First-principles data

Calculations on TiBiSc₂O₆ [R32] (at 4 GPa) with AM05+U yield a computed VBM–CBM gap of 0.0 eV. With rigid-ion Morse (force field), we obtain for MgZnO2 [P-4m2] (+3.6% shear strain between [100] and [001]) a strain-induced change in total energy of 3.014 meV/atom and a shearing stress (τ) of 2.256 GPa. With DFT (PBEsol), we obtain for Mn<sub>2</sub>PdSSe<sub>2</sub> [P3m1] a volume per atom of 17 Å3/atom. With rev-vdW-DF2, we obtain for Mo<sub>2</sub>SSe<sub>2</sub>Te [P3m1] (+1.5% biaxial strain parallel to (0001)) a volume per atom of 21 Å3/atom. With HSE03, we obtain for BaZrS<sub>3</sub> [P6<sub>3</sub>/mmc] a computed minimum direct band gap of 0.264 eV. In experiments on BaZrS3 (Pnma), the band gap is 1.92 eV (single crystal, 295 K, band-to-band photoluminescence). With DFT (PBEsol), we obtain for brunogeierite (GeFe<sub>2</sub>O<sub>4</sub>) (alternating spin-up and spin-down (001) planes) a maximum spin magnetic moment on a single atom of 3.512 Bohr magnetons and a relative energy vs. the run started from ferromagnetic order of 162.2 meV per Fe atom. Experimentally, GeFe2O4 (Fd-3m) has an ordered moment of 4.05 μB (for Fe, 1.8 K, neutron powder diffraction). Calculations on IrCu [P-6m2] (+0.75% biaxial strain parallel to (0001)) with r2SCAN meta-GGA yield a DOS within ~0.2 eV of E<sub>F</sub> of 1.178 states/eV per atom, a mean carrier speed at the Fermi energy of 3.004 10⁵ m/s, a strain-induced change in total energy of 2.498 meV/atom and a mean in-plane normal stress in the tension-positive convention of 3.758 GPa. With RPBE, we obtain for a sheet of CdF2 (+3.2% uniaxial strain along a shortest lattice vector) a lowest q = 0 optical phonon frequency ν<sub>opt</sub> (minus sign if imaginary) of 210.3 1/cm.